Simulation summary

Ti6CuSn2 in P-62m / BEEF-vdW / volume: 18.0 Å³ per atom
Ga5P4Sb in R3m, pressure: 1.5 GPa / SG4 / lowest optical phonon at the zone centre (negative if imaginary): 36.81 cm⁻¹
LiCuGa2Se4 in I-42m / GGA-PBEsol / elastic constant C13: 43.13 GPa / elastic constant C33: 75.59 GPa / elastic constant C44: 30.08 GPa / Poisson's ratio (Hill average): 0.310 / longitudinal speed of sound in a polycrystal: 4.159 km/s / transverse speed of sound in a polycrystal: 2.184 km/s
TiSb2O6F2 in P-3 / r2SCAN+D3(BJ) (remark: doubtful) / hole mass (harmonic mean over directions): 2.968 m_e
SrPb3Te4 in Cmmm / RS-DDH / calculated smallest direct gap: 1.335 eV
Mg2HgBN3 in P6_3/mmc / PET-OMat-S (machine-learned potential) (remark: doubtful: the cell is unstable against strain in DFT) / elastic constant C44: 24.55 GPa / Poisson's ratio (Hill average): 0.384 / longitudinal speed of sound in a polycrystal: 4.991 km/s / transverse speed of sound in a polycrystal: 2.168 km/s / elastic Debye temperature: 299.6 K
AlSe in R3m / rev-vdW-DF2 / energy of formation: -0.77 eV per atom
RuNi2Cu in P-6m2, under uniaxial strain of -0.75% in the [1-100] direction / GGA-PBEsol / electron-phonon coupling constant λ: 0.268 / electrons' mean free path at 300 K: 8.015 nm
RbSbTe2 in R3m / r²SCAN (remark: without LO-TO splitting) / top optical phonon: 153 cm⁻¹
tetragonal iron disilicide, (001) biaxial strain, ε = -2.4% / rev-vdW-DF2 / volume: 12.0 Å³ per atom [experiment: unstrained FeSi2 (P4/mmm): volume 12.88 Å³/atom (diffraction)]
MgAl2O4 spinel in Fd-3m, -3% uniaxial strain along [111] / HSE06+BSE / refractive index at 589 nm with excitons: 1.771 [experiment: unstrained MgAl2O4 (Fd-3m): refractive index 1.72 (mean index)]
ZrIrCu in Cmcm / GGA-PBEsol / density of states within about 0.2 eV of the Fermi level: 0.581 states/eV per atom